Simulation summary

Nb3Ga (Pm-3m) was studied in r2SCAN, where its ρ_calc equals 8.440 g/cm3, its average nearest-neighbor distance ⟨d_NN⟩ equals 2.894 Å, its lattice parameter a equals 4.093 Å and its average distance from the Ga site to its 12 nearest neighbors equals 2.894 Å.
GeTi2O6 (C2) was studied in PBEsol, where its E_form equals -2.6 eV per atom.
Within WC, rhombohedral cesium nickel chloride (R-3m) is found to have a net magnetization of 0.4 Bohr magnetons per atom.
monoclinic PtCu2Al (C2/m) was studied in PBEsol, where its computed VBM–CBM gap equals 0.0 eV.
Within SevenNet-l3i5+D3(BJ) (machine-learned potential), trigonal Sn3S5Se (P3m1) (+3% uniaxial strain along [0001]) is found to have a strain-induced change in total energy of 1.422 meV per atom and a σ (uniaxial, tension positive) of 0.600 GPa.
Within LDA, monoclinic ordered Ga0.5Al0.5Sb0.75As0.25 (C2) (remark: doubtful: it includes the strain energy of another functional's geometry) is found to have an E_form of -0.2 eV per atom.
Within PBE, cubic Ba2ZrFeO6 (Fm-3m) (at 12 GPa) is found to have a shortest Zr–neighbor distance in the first coordination shell of 2.070 Å and a distance from zirconium to the furthest atom in its first coordination sphere of 2.070 Å.
tetragonal La2AlRuO6 (P4/mmm) was studied in MACE-MPA-0 (machine-learned potential), where its volume equals 12 Å^3/atom.
orthorhombic germanium diselenide (Fdd2) (+2.25% biaxial strain in the (001) plane) was studied in PBE, where its volume equals 34 Å^3/atom.
tetragonal ordered Mg0.5Cd0.25Zn0.25O (P4mm) was studied in MACE-MPA-0 (machine-learned potential) (remark: without LO-TO splitting), where its ω_max(Γ) equals 531 cm⁻¹.
tetragonal zinc chromite (I41/amd) was studied in PET-OMat-S+D3(BJ) (machine-learned potential) (remark: doubtful), where its volume equals 11 Å^3/atom. Experiment gives ZnCr2O4 (Fd-3m) a volume of 10.32 Å³/atom (298 K, diffraction).
CoPt4Ni3 (P4mm) was studied in PET-OMat-S (machine-learned potential) (remark: without LO-TO splitting), where its ω_max(Γ) equals 236 cm⁻¹.
Within PET-OMat-S (machine-learned potential), trigonal MgTl2C2 (P-3m1) is found to have an E_form of 1.3 eV per atom.
orthorhombic Mn2AlO4 (Imma) was studied in PBE (remark: without LO-TO splitting), where its ω_max(Γ) equals 675 cm⁻¹.
Within PET-OMat-S (machine-learned potential), hexagonal silicon carbide (P63mc) (+1% biaxial strain in the (0001) plane) is found to have a strain-induced change in total energy of 3.660 meV per atom and an avg. in-plane stress (+ = tension) of 5.470 GPa.
tetragonal HfSnSi2O8 (I-4m2) was studied in LDA, where its average electron effective mass equals 0.42 m0.